We ran HSE12s on HfPtS2Se2 (Cm) and found that its calculated Eg is 0.92 eV. We ran DFT (LDA) on O1 Sc2 Ti1 (P6_3/mmc) and found that its calculated Eg is 0.00 eV. We ran hybrid DFT (HSE06) on YPd5Al2 (I4/mmm) and found that its calculated Eg is 0.00 eV. We ran DFT-PBEsol on Cl6 K1 Na2 Y1 (R3) (+3% biaxial strain in the (0001) plane) and found that its calculated Eg is 5.21 eV. When Ba3 Bi1 Na3 Sb2 (P-62m) (at 3 GPa) is calculated with TPSSh, the calculated Eg is 1.16 eV. We ran DFT (r2SCAN) on Al1 Te6 Ti3 (R-3) and found that its calculated Eg is 0.00 eV. We ran hybrid DFT (HSE06) on Mo4 S3 Te5 (Cm) (+3% shear strain between [001] and [010]) and found that its calculated Eg is 1.07 eV. When As1 In4 P1 Sb2 (I-42m) is calculated with r²SCANh, the calculated Eg is 0.46 eV. We ran GFN1-xTB (tight binding) on C3 Ge7 Si4 (R3m) and found that its calculated Eg is 0.00 eV. When B4 In1 Mn2 W1 (Pmmm) is calculated with hybrid DFT (HSE06), the calculated Eg is 0.00 eV. We ran hybrid DFT (HSE06) on Ag5 Al4 (Immm) and found that its calculated Eg is 0.00 eV. When O6 Pb2 Sc1 Ta1 (P2_1/c) is calculated with B1WC, the calculated Eg is 3.60 eV. When Br1 Cu3 I2 (Imm2) is calculated with DFT (r2SCAN), the calculated Eg is 1.38 eV. When Mn1 Pd2 Pt9 (P4/mmm) (on the lattice of MnCo2Pt9) is calculated with HSE03, the calculated Eg is 0.00 eV. We ran PBEsol+DMFT on Ti4AlC2O (P-6m2) and found that its calculated Eg is 0.00 eV. When Re1 S4 Sn1 (C2/m) is calculated with rSCAN, the calculated Eg is 0.00 eV. We ran WC on Cu1 Ni3 S4 (P-43m) and found that its calculated Eg is 0.00 eV. When Cs2YbBrCl3 (Cmcm) is calculated with mTASK (remark: 4f levels left out), the calculated Eg is 8.06 eV. When Mg1 S3 Sr2 (P-3m1) is calculated with hybrid DFT (HSE06), the calculated Eg is 3.44 eV. We ran rSCAN on Ag1 Mg1 Sc1 Se3 (Cm) and found that its calculated Eg is 1.98 eV. When O3 Ru1 Ti1 (R3c) is calculated with DFT-PBEsol, the calculated Eg is 0.32 eV. When Be1 S1 Te3 Zn3 (R3m) is calculated with HISS+SOC, the calculated Eg is 2.19 eV. When In1 Mg2 N1 (R-3m) is calculated with r²SCAN+SOC, the calculated Eg is 0.00 eV. When Al7 As1 Sb6 (I-4m2) is calculated with hybrid DFT (HSE06), the calculated Eg is 1.56 eV. When ScHfNi4Al2 (P-6m2) is calculated with DFT-PBEsol, the calculated Eg is 0.00 eV. We ran hybrid DFT (HSE06) on Ag4 La1 O4 Y3 (I4mm) and found that its calculated Eg is 0.00 eV. We ran hybrid DFT (HSE06) on antiperovskite Sr3SnO (Pm-3m) (+3% shear strain between [110] and [001]) and found that its calculated Eg is 0.21 eV. When Al2 Ga1 In1 N4 (C2/m) (-1.5% uniaxial strain along [001]) is calculated with hybrid DFT (HSE06), the calculated Eg is 3.47 eV. When Al1 As3 Ga5 P3 (P3m1) is calculated with hybrid DFT (HSE06), the calculated Eg is 1.84 eV. When As2 Na5 Rb1 (Immm) (+1% biaxial strain in the (010) plane) is calculated with PBE0, the calculated Eg is 0.88 eV. We ran PBE0 on dimorphite (As4S3) (Pnma) (at 0.5 GPa) and found that its calculated Eg is 3.45 eV. We ran DFT-PBEsol on Cu1 Ga1 O2 (Pna2_1) (-2.4% uniaxial strain along [001], other dimensions held) (remark: doubtful: the gap is so narrow that the bands may be crossed or inverted) and found that its calculated Eg is 0.12 eV. In experiments on unstrained Cu1 Ga1 O2 (Pna21), the band gap is 1.47 eV (powder, diffuse reflectance absorption edge).